| crystal | space group | system | theory | remark | calculated energy band gap [eV] | experiment |
|---|---|---|---|---|---|---|
| GaAlO₃ | Pna2₁ | - | r²SCAN+rVV10 | - | 4.38 | GaAlO3 (alloy, R-3c): band gap = 6.45 eV (film, XPS energy-loss onset) |
| Mg₇Zn₄SnO₁₂ | P3m1 | - | r²SCANh | - | 1.73 | - |
| Ba₃Ho₂O₆ | I4/mmm | - | DD-RSH-CAM | 4f levels left out | 5.34 | - |
| AgCuSe₄ | P2₁2₁2₁ | - | hybrid DFT (HSE06) | - | 0.61 | - |
| Na2TiO3 | C2/c | - | hybrid DFT (HSE06) | - | 4.99 | - |
| CoZr₆Cl₁₅ | Im3̄m | start: r²SCAN | GW (G₀W₀@r²SCAN) | - | 2.40 | - |
| NaFePO4 | Pnma | - | hybrid DFT (HSE06) | - | 4.08 | - |
| TlLuTe₂ | R3̄m | - | hybrid DFT (HSE06) | - | 0.96 | - |